1. delafossite AgInO2 (R-3m, #166): optB86b-vdW lattice constant a 3.298 Å, lattice constant c 18.990 Å; vs measured: a = 3.276, c = 18.875 Å (3-layer polytype, powder X-ray diffraction)
2. K3Cu3Th2S7 (Cmcm, #63): r²SCAN+rVV10 lattice constant a 4.035 Å, lattice constant b 13.953 Å, lattice constant c 24.599 Å
3. ZrSnS3 (Pnma): revPBE+D3 lattice constant a 8.974 Å, lattice constant b 3.689 Å, lattice constant c 13.489 Å; vs measured: a = 9.188, b = 3.717, c = 13.839 Å (diffraction, on the paper's own axes)
4. Cs2Ag2TiS4 (P42/mcm): PBE0 lattice constant a 6.095 Å, lattice constant c 13.851 Å; vs measured: a = 6.024, c = 13.566 Å (153 K, X-ray diffraction)
5. CaZnOS (P6_3mc, #186): optB86b-vdW lattice constant a 3.746 Å, lattice constant c 11.332 Å; vs measured: a = 3.757, c = 11.404 Å
6. Cu3N (Pm-3m, #221): LAK lattice constant a 3.859 Å; vs measured: a = 3.807 Å (ReO3 type)
7. trirutile CoSb2O6: r²SCAN+D4 lattice constant a 4.649 Å, lattice constant c 9.314 Å; vs measured: a = 4.64, c = 9.25 Å (trirutile)
8. Cs2CO3 (P2_1/c, #14): BEEF-vdW lattice constant a 6.276 Å, lattice constant b 10.365 Å, lattice constant c 8.521 Å, cell angle β 96.34 degrees
9. Pd2Al (Pnma, #62): PBE+D3 lattice constant a 5.388 Å, lattice constant b 4.061 Å, lattice constant c 7.757 Å
10. SeCl4 (C2/c, #15): vdW-DF-cx lattice constant a 16.529 Å, lattice constant b 10.147 Å, lattice constant c 14.782 Å, cell angle β 116.61 degrees
11. GdSi (Pnma, #62): DFT-PBEsol lattice constant a 7.914 Å, lattice constant b 3.826 Å, lattice constant c 5.695 Å; vs measured: a = 7.973, b = 3.858, c = 5.753 Å (diffraction, on the paper's own axes)
12. cubic CoSe2 (Pa-3): DFT-PBEsol lattice constant a 5.730 Å; vs measured: a = 5.85 Å (C2 (pyrite type))
13. alpha-SbO2: AM05 lattice constant a 5.496 Å, lattice constant b 4.857 Å, lattice constant c 11.838 Å; vs measured: a = 5.444, b = 4.809, c = 11.769 Å (cervantite (orthorhombic), 300 K, powder XRD full-profile refinement, on the paper's own axes)
14. MnGa4 (Im-3m, #229): DFT-PBEsol lattice constant a 5.511 Å; vs measured: a = 5.596 Å (cubic PtHg4 type, 300 K, powder X-ray diffraction)
15. RuGa2 (Fddd): DFT-HSE06 lattice constant a 4.723 Å, lattice constant b 8.167 Å, lattice constant c 8.676 Å; vs measured: a = 8.19, c = 8.712 Å (orthorhombic TiSi2 type, ceramic, powder XRD, on the paper's own axes)
16. Re2O7 (P2_12_12_1, #19): DFT-PBE (remark: it relaxed far from the starting structure) lattice constant a 5.632 Å, lattice constant b 13.136 Å, lattice constant c 16.662 Å; vs measured: a = 5.448, b = 12.508, c = 15.196 Å (diffraction, on the paper's own axes)
17. V2C (Pbcn): LAK lattice constant a 4.548 Å, lattice constant b 5.785 Å, lattice constant c 5.034 Å; vs measured: a = 4.57, b = 5.742, c = 5.026 Å (diffraction, on the paper's own axes)
18. HfAu2 (I4/mmm, #139): r²SCAN+D4 lattice constant a 3.542 Å, lattice constant c 8.706 Å; vs measured: a = 3.527, c = 8.663 Å (MoSi2 type)
19. B2 CoAl (Pm-3m, #221): HSEsol lattice constant a 2.835 Å; vs measured: a = 2.86 Å (CsCl type)
20. thorianite (ThO2): r²SCAN0 lattice constant a 5.582 Å; vs measured: a = 5.6 Å
21. L12-ordered CrPt3: DFT (LDA) lattice constant a 3.833 Å; vs measured: a = 3.873 Å (diffraction)
22. chalcopyrite CdSiP2: DFT-PBE lattice constant a 5.720 Å, lattice constant c 10.588 Å; vs measured: a = 5.678 Å
23. CrB-type PrNi: BEEF-vdW lattice constant a 3.879 Å, lattice constant b 10.726 Å, lattice constant c 4.407 Å; vs measured: a = 3.831, b = 10.543, c = 4.369 Å (diffraction, on the paper's own axes)
24. monoclinic Bi2O3: vdW-DF2 lattice constant a 6.096 Å, lattice constant b 8.464 Å, lattice constant c 7.702 Å, cell angle β 112.76 degrees; vs measured: a = 5.849, b = 8.164, c = 7.504 Å (alpha, monoclinic, 300 K, synchrotron powder XRD, on the paper's own axes)
25. hcp Zn (P63/mmc): LAK lattice constant a 2.669 Å, lattice constant c 4.946 Å; vs measured: a = 2.66, c = 4.937 Å (hcp)
26. ZB InP: DFT-HSE06 lattice constant a 5.901 Å; vs measured: a = 5.869 Å (zincblende, table headed low temperature)
27. ErBiW2O9 (Pnma): PBE0 lattice constant a 31.959 Å, lattice constant b 5.629 Å, lattice constant c 3.930 Å; vs measured: a = 32.112, b = 5.64, c = 3.958 Å (293 K, diffraction, on the paper's own axes)
28. cubic perovskite TlMnCl3 (Pm-3m): PBE0 lattice constant a 5.048 Å; vs measured: a = 5.02 Å (G0, cubic perovskite, 330 K)
29. α-NbO2 (I4_1/a, #88): rVV10 lattice constant a 13.830 Å, lattice constant c 6.095 Å; vs measured: a = 4.837 Å (tetragonal, subcell; superstructure a is 2√2 times larger, X-ray and electron diffraction)
30. Sm4GaSbS9 (Aea2, #41): DFT-PBEsol lattice constant a 13.543 Å, lattice constant b 13.826 Å, lattice constant c 14.142 Å; vs measured: a = 13.64, b = 13.983, c = 14.166 Å (293 K, diffraction, on the paper's own axes)
31. LiClO4 (Pnma): optB88-vdW lattice constant a 8.702 Å, lattice constant b 6.756 Å, lattice constant c 4.817 Å; vs measured: a = 8.645, b = 6.851, c = 4.825 Å (173 K, diffraction, on the paper's own axes)
32. Tl2BiP2S7 (C2/c, #15): DFT-r2SCAN lattice constant a 23.330 Å, lattice constant b 6.755 Å, lattice constant c 18.832 Å, cell angle β 120.55 degrees